Task: estimate the GGA-PBEsol result for PtInAl (F-43m, No. 216) (+2.4% biaxial strain in the (001) plane).
Answer: density 9.413 g/cm³, mean distance to the nearest neighbour 2.684 Å, shortest distance from Pt to its first shell of neighbours 2.684 Å, longest distance from Pt to its first shell of neighbours 2.684 Å and strain normal to the (001) plane -2.852 %

Q: What does GGA-PBEsol give for ordered HfS1.25Se0.75 (Cm, No. 8)?
A: The density is 6.682 g/cm³, the mean distance to the nearest neighbour is 2.558 Å, the lattice constant a is 12.55 Å, the lattice constant b is 7.390 Å, the lattice constant c is 7.256 Å and the β of the conventional cell is 124.8 °.

Q: What does GGA-PBEsol give for Ba2GeTe3 (P-3m1)?
A: The density is 5.594 g/cm³, the mean distance to the nearest neighbour is 3.284 Å, the lattice constant a is 4.654 Å, the lattice constant c is 23.11 Å and the mean distance from the Ba site to its 6 nearest neighbours is 3.421 Å.

Task: estimate the r²SCAN result for Ca3Pb (Pm-3m, No. 221) (+2% biaxial strain in the (110) plane).
Answer: density 4.086 g/cm³, mean distance to the nearest neighbour 3.551 Å, shortest distance from Ca to its first shell of neighbours 3.551 Å, longest distance from Ca to its first shell of neighbours 3.640 Å and strain normal to the (110) plane -0.487 %

Q: What does GGA-PBEsol give for HfP2S6 (Fdd2, No. 43)?
A: The density is 2.937 g/cm³, the mean distance to the nearest neighbour is 2.088 Å, the lattice constant a is 7.892 Å, the lattice constant b is 11.48 Å, the lattice constant c is 21.60 Å and the mean distance from the Hf site to its 6 nearest neighbours is 2.538 Å.

As measured, CaSnO3 (Pm-3m) has a = 3.8 Å (diffraction). As measured, CaSnO3 (perovskite type, Pnma) has a density of 5.572 g/cm³ (X-ray cell volume).
Task: estimate the GGA-PBEsol result for cubic CaSnO3.
Answer: density 5.306 g/cm³, mean distance to the nearest neighbour 2.174 Å, lattice constant a 4.015 Å and mean distance from the Ca site to its 12 nearest neighbours 2.839 Å

Q: What does GGA-PBEsol give for HfZrTi2O8 (I-4m2)?
A: The density is 5.638 g/cm³, the mean distance to the nearest neighbour is 1.846 Å, the lattice constant a is 6.771 Å, the lattice constant c is 6.340 Å and the mean distance from the Ti site to its 4 nearest neighbours is 1.795 Å.

Experiment gives Sb2Se2Te (R3m) a = 4.112, c = 29.495 Å (diffraction).
Q: What does PBE+D3(BJ) give for Sb2Se2Te (R3m, No. 160)?
A: The density is 6.300 g/cm³, the mean distance to the nearest neighbour is 2.909 Å, the lattice constant a is 4.106 Å, the lattice constant c is 28.65 Å and the mean distance from the Sb site to its 6 nearest neighbours is 2.941 Å.

Task: estimate the r²SCAN result for Zr2CTe (P6_3/mmc, No. 194).
Answer: density 7.326 g/cm³, mean distance to the nearest neighbour 2.520 Å, lattice constant a 3.564 Å, lattice constant c 13.28 Å and mean distance from the Te site to its 6 nearest neighbours 2.971 Å

Task: estimate the PBE+D3(BJ) result for NaTi3Se6 (P-3m1).
Answer: density 5.209 g/cm³, mean distance to the nearest neighbour 2.585 Å, lattice constant a 3.536 Å, lattice constant c 18.85 Å and mean distance from the Na site to its 6 nearest neighbours 2.881 Å

Task: estimate the GGA-PBE result for Al4PAsSb2 (P1).
Answer: density 3.659 g/cm³, mean distance to the nearest neighbour 2.493 Å, lattice constant a 7.245 Å, lattice constant b 8.379 Å, lattice constant c 8.380 Å and mean distance from the Al site to its 4 nearest neighbours 2.568 Å

Q: What does GGA-PBE give for HfCo6Ge6 (P6/mmm, No. 191)?
A: The density is 9.322 g/cm³, the mean distance to the nearest neighbour is 2.456 Å, the lattice constant a is 5.058 Å, the lattice constant c is 7.782 Å and the mean distance from the Hf site to its 20 nearest neighbours is 3.053 Å.

Q: What does r²SCAN give for TlHg3 (Pm-3m, No. 221) (remark: doubtful)?
A: The density is 12.15 g/cm³.

When YMn6Sn6 (P6/mmm) is measured, a = 5.541, c = 9.035 Å.
Task: estimate the GGA-PBEsol result for YMn6Sn6 (P6/mmm, No. 191).
Answer: density 8.512 g/cm³, mean distance to the nearest neighbour 2.725 Å, lattice constant a 5.371 Å, lattice constant c 8.830 Å and mean distance from the Y site to its 20 nearest neighbours 3.305 Å

Task: estimate the rVV10 result for ZrSn3S8 (P-3m1, No. 164).
Answer: density 4.152 g/cm³, mean distance to the nearest neighbour 2.614 Å, lattice constant a 3.730 Å, lattice constant c 23.35 Å and mean distance from the S site to its 3 nearest neighbours 2.614 Å

As measured, Ce2O2S (P-3m1) has a density of 5990 kg/m³ and a = 4.001, c = 6.888 Å (trigonal oxysulphide, 0.072 K, neutron powder diffraction).
Task: estimate the GGA-PBE result for Ce2O2S (P-3m1, No. 164).
Answer: density 6.205 g/cm³, mean distance to the nearest neighbour 2.487 Å, lattice constant a 3.954 Å, lattice constant c 6.805 Å and mean distance from the Ce site to its 4 nearest neighbours 2.368 Å

Task: estimate the r²SCAN result for WC2 (P6_222, No. 180).
Answer: density 12.91 g/cm³, mean distance to the nearest neighbour 2.156 Å, lattice constant a 4.118 Å, lattice constant c 5.459 Å and mean distance from the C site to its 10 nearest neighbours 2.293 Å

Task: estimate the PBE+D3(BJ) result for ordered SnS1.25Se0.75 (Pm, No. 6).
Answer: density 5.084 g/cm³, mean distance to the nearest neighbour 2.620 Å, lattice constant a 6.458 Å, lattice constant b 3.735 Å, lattice constant c 11.81 Å and β of the conventional cell 90.31 °

Task: estimate the GGA-PBEsol result for Sn2ZrTiO6 (P4/mmm, No. 123).
Answer: density 6.070 g/cm³, mean distance to the nearest neighbour 2.137 Å, lattice constant a 5.656 Å, lattice constant c 4.041 Å and mean distance from the Sn site to its 12 nearest neighbours 2.838 Å

Q: What does GGA-PBE give for Al3AsSb2 (P3m1, No. 156)?
A: The density is 3.952 g/cm³, the mean distance to the nearest neighbour is 2.589 Å, the lattice constant a is 4.291 Å, the lattice constant c is 10.52 Å and the mean distance from the Al site to its 4 nearest neighbours is 2.630 Å.

Task: estimate the GGA-PBEsol result for NdLiOS (P4/nmm, No. 129).
Answer: density 5.183 g/cm³, mean distance to the nearest neighbour 2.347 Å, lattice constant a 3.866 Å, lattice constant c 8.541 Å and mean distance from the Li site to its 8 nearest neighbours 2.575 Å

When BaMn2Sb2 (I4/mmm) is measured, a = 4.39, c = 14.28 Å (single crystal, 6 K, single-crystal neutron diffraction).
Task: estimate the GGA-PBEsol result for BaMn2Sb2 (I4/mmm).
Answer: density 6.438 g/cm³, mean distance to the nearest neighbour 2.836 Å, lattice constant a 4.301 Å, lattice constant c 13.69 Å and mean distance from the Sb site to its 4 nearest neighbours 2.653 Å

Experiment gives Ag (Fm-3m) a density of 10490 kg/m³, or 10.49 g/cm³ (>99% pure).
Q: What does GGA-PBE give for Ag (Im-3m, No. 229)?
A: The density is 9.991 g/cm³, the mean distance to the nearest neighbour is 2.856 Å, the lattice constant a is 3.298 Å and the shortest distance from Ag to another atom is 2.856 Å.

Task: estimate the GGA-PBEsol result for YPt5 (P6/mmm, No. 191).
Answer: density 16.61 g/cm³, mean distance to the nearest neighbour 2.721 Å, lattice constant a 5.276 Å, lattice constant c 4.415 Å and mean distance from the Pt site to its first shell of neighbours 2.667 Å

Task: estimate the rVV10 result for CuH4VO4 (P-1, No. 2).
Answer: density 3.146 g/cm³, mean distance to the nearest neighbour 1.178 Å, lattice constant a 2.996 Å and mean distance from the V site to its 6 nearest neighbours 2.039 Å

Experimentally, FeVO4 (P-1) has a density of 3.6 g/cm³.
Q: What does GGA-PBE give for FeVO4 (F222, No. 22)?
A: The density is 4.260 g/cm³, the mean distance to the nearest neighbour is 1.890 Å, the lattice constant a is 5.218 Å, the lattice constant b is 5.219 Å, the lattice constant c is 9.778 Å and the mean distance from the V site to its 6 nearest neighbours is 1.882 Å.

Q: What does GGA-PBEsol give for ordered In0.5Ga0.5Sb (Cc, No. 9)?
A: The density is 5.630 g/cm³, the mean distance to the nearest neighbour is 2.693 Å, the lattice constant a is 8.925 Å, the lattice constant b is 15.41 Å, the lattice constant c is 8.580 Å and the β of the conventional cell is 121.1 °.

Q: What does GGA-PBE give for Hg2Zn5STe6 (R3m)?
A: The density is 6.003 g/cm³, the mean distance to the nearest neighbour is 2.651 Å, the lattice constant a is 4.394 Å, the lattice constant c is 75.71 Å and the mean distance from the Hg site to its 4 nearest neighbours is 2.817 Å.

Q: What does GGA-PBE give for Cu3AuCl4 (I4/mmm, No. 139)?
A: The density is 5.890 g/cm³, the mean distance to the nearest neighbour is 2.536 Å, the lattice constant a is 5.177 Å, the lattice constant c is 11.14 Å and the mean distance from the Cu site to its 6 nearest neighbours is 2.625 Å.

In experiments on TaRu (Pm-3m), a = 3.187 Å (diffraction). In experiments on TaRu (L1_0, P4/mmm), the density is 14.83 g/cm³.
Task: estimate the GGA-PBE result for B2 TaRu (Pm-3m, No. 221).
Answer: density 14.68 g/cm³, mean distance to the nearest neighbour 2.747 Å, lattice constant a 3.171 Å and mean distance from the Ta site to its 8 nearest neighbours 2.747 Å

Experiment gives LaNi2B2C (I4/mmm) a = 3.793 Å (298 K).
Task: estimate the GGA-PBE result for LaNi2B2C (I4/mmm).
Answer: density 6.819 g/cm³, mean distance to the nearest neighbour 1.903 Å, lattice constant a 3.794 Å, lattice constant c 9.807 Å and mean distance from the La site to its 4 nearest neighbours 2.683 Å

Q: What does rev-vdW-DF2 give for ordered W0.25Mo0.75S2 (P-6m2, No. 187)?
A: The density is 5.636 g/cm³, the mean distance to the nearest neighbour is 2.411 Å, the lattice constant a is 3.168 Å, the lattice constant c is 24.68 Å and the mean distance from the S site to its 3 nearest neighbours is 2.411 Å.